Compound; Symmetry; Method; Remark; Mean atomic volume [A^3/atom]; measured
rhombohedral Bi2Se3; R-3m; PET-MAD-S 1.6+D3(BJ) (machine-learned potential); -; 28.8; volume = 28.38 Å³/atom (diffraction)
BaSrTiSnO6; I-4; rigid-ion Morse (force field); doubtful; 13.1; -
Sr3BaO2I4; Cm; PBE+D3; -; 32.1; -
In2AlSc4YN8; Pm; DFT-PBEsol; -; 11.6; -